* ScNaS2O8 [C2/m]: GGA-PBEsol (remark: doubtful) CBM effective mass 2.38 mₑ
* PbCdSSe [Cm], same cell size and shape as PbHgSSe: r2SCAN meta-GGA harmonic mean of the directional hole effective masses 0.344 mₑ
* Ba₂N (dibarium nitride) [R3̄m]: vdW-DF3-opt2 (remark: without LO-TO splitting) highest Γ-point phonon frequency 323 cm-1
* WNb₆ [I4/mmm]: PET-OMat-S (machine-learned potential) (remark: without LO-TO splitting) highest Γ-point phonon frequency 219 cm-1
* Cu₂ZnGeS₄ (CZGeS) [Ama2], (001)-plane biaxial strain: -3%: GGA-PBEsol cell volume per atom 17.9 Å^3/atom
* NaLaSn₂O₆ [P4/mmm]: r²SCAN+rVV10 formation energy -2.46 eV/atom
* LuAu₂ [P6/mmm], uniaxially strained by +1.2% along [0001]: PET-OMat-S (machine-learned potential) (remark: without LO-TO splitting) highest Γ-point phonon frequency 151 cm-1
* Mg₂SnTe₄ [I4̄2m]: r2SCAN meta-GGA Debye temperature from elastic constants 155.4 K
* AuC₂N₃ [Cmcm]: r²SCAN+D3(BJ) (remark: doubtful) harmonic mean of the directional hole effective masses 0.853 mₑ
* zircon-type lutetium vanadate [I4₁/amd], +3% biaxial strain parallel to (001), zero out-of-plane strain: r2SCAN meta-GGA harmonic mean of the directional hole effective masses 4.995 mₑ, E_strained − E_unstrained 19.14 meV/atom, avg. in-plane stress (+ = tension) 8.010 GPa
* ZnO₂ (zinc dioxide) [Pa3̄], uniaxially strained by -3% along [111]: mTASK calculated Eg (direct) 4.188 eV
* IrFe₈ [I4/mmm]: r2SCAN meta-GGA (remark: doubtful: it relaxed to a cell whose proportions differ from the given one's by over 8%) total magnetic moment per atom 2.60 Bohr magnetons per atom
* TlYbBr3 [Pm-3m]: r2SCAN meta-GGA (remark: doubtful: two programs disagree under PBEsol) formation energy -1.92 eV/atom
* Rh₇Ag [Fm3̄m]: HSE12s cell volume per atom 13.8 Å^3/atom
* Sr₄NbSb₃O₁₄ [Cm], (001)-plane biaxial strain: -1%: HSE06 hybrid DFT calculated Eg (direct) 2.472 eV
* Zr₄Pt₂NiPd [Pm]: rev-vdW-DF2 electronic density of states near the Fermi level (within about 0.2 eV) 0.795 states/eV per atom
* Cu₂GeTe₃ (copper germanium telluride) [Imm2], under 2 GPa pressure: optB86b-vdW electronic density of states near the Fermi level (within about 0.2 eV) 0.166 states/eV per atom
* L10 MnNi [P4/mmm]: GGA-PBEsol (remark: doubtful: it relaxed to a cell whose proportions differ from the given one's by over 8%) cell volume per atom 11.0 Å^3/atom; vs experiment: volume 11.89 Å³/atom (diffraction)
* CrAu3 [I4/mmm]: GGA-PBEsol a-axis length 4.052 Å, unit cell dimension c 15.98 Å, volumetric mass density 16.28 g/cm³, average distance from each atom to its closest neighbor 2.832 Å
* Al₂F₃ [C2/m]: HSE06 hybrid DFT (remark: doubtful: it includes the strain energy of another functional's geometry) formation energy -2.58 eV/atom
* LaZrPd₆ [P4/mmm], uniaxially strained by -0.75% along [100]: r2SCAN meta-GGA cell volume per atom 17.2 Å^3/atom
* Ba2CdS3 [P-3m1]: GGA-PBEsol GH 16.51 GPa, isotropic Young's modulus in the Voigt–Reuss–Hill (VRH) scheme 45.00 GPa, single-crystal elastic constant C11 71.96 GPa, single-crystal elastic constant C12 52.22 GPa, single-crystal elastic constant C13 41.72 GPa
* Cs2NaScCl6 double perovskite [Fm-3m], -1% biaxial strain in the (001) plane: rSCAN cell volume per atom 28.2 Å^3/atom
* C8H4N2 [P21/c]: SCC-DFTB+LJ (tight binding) calculated Eg 4.07 eV
* Ba₂Ga₃Al₄Ge [P4̄m2]: PET-MAD-S 1.6 (machine-learned potential) single-crystal elastic constant C44 45.95 GPa, Poisson's ratio νH in the Hill approximation 0.239, polycrystalline P-wave velocity 4.451 km/s, polycrystalline transverse sound velocity 2.606 km/s, Debye temperature from elastic constants 303.6 K
* V₆CrRu [Cmmm], under 20 GPa pressure: r2SCAN meta-GGA a-axis length 5.775 Å, unit cell dimension b 8.195 Å, unit cell dimension c 4.052 Å, volumetric mass density 7.945 g/cm³, average distance from each atom to its closest neighbor 2.476 Å, d_min(Ru–first shell) 2.506 Å
* Sb₂GaP₂As [Imm2]: WC cell volume per atom 26.4 Å^3/atom
* rock-salt mercury(II) sulfide: GGA-PBEsol formation energy -0.06 eV/atom; vs experiment: HgS (P3121): formation enthalpy -58.16 kJ/mol (298 K, red form)
* LaNi₄Al [Cmmm]: GGA-PBEsol formation energy -0.46 eV/atom; vs experiment: LaNi4Al (P6/mmm): formation enthalpy -246.8 kJ/mol (298 K)
* Ru3ZnSi2 [P4/mmm]: PET-OMat-S (machine-learned potential) bulk modulus K 210 GPa
* Mg₂Be₂ZnTe₅ [R3m]: r2SCAN meta-GGA electronic density of states near the Fermi level (within about 0.2 eV) 0.211 states/eV per atom
* K₅PdAgO₂ [P4/mmm], uniaxially strained by +1% along [001]: HSE06 hybrid DFT calculated Eg (direct) 1.038 eV, E_strained − E_unstrained 0.456 meV/atom, uniaxial stress (tension positive) 0.552 GPa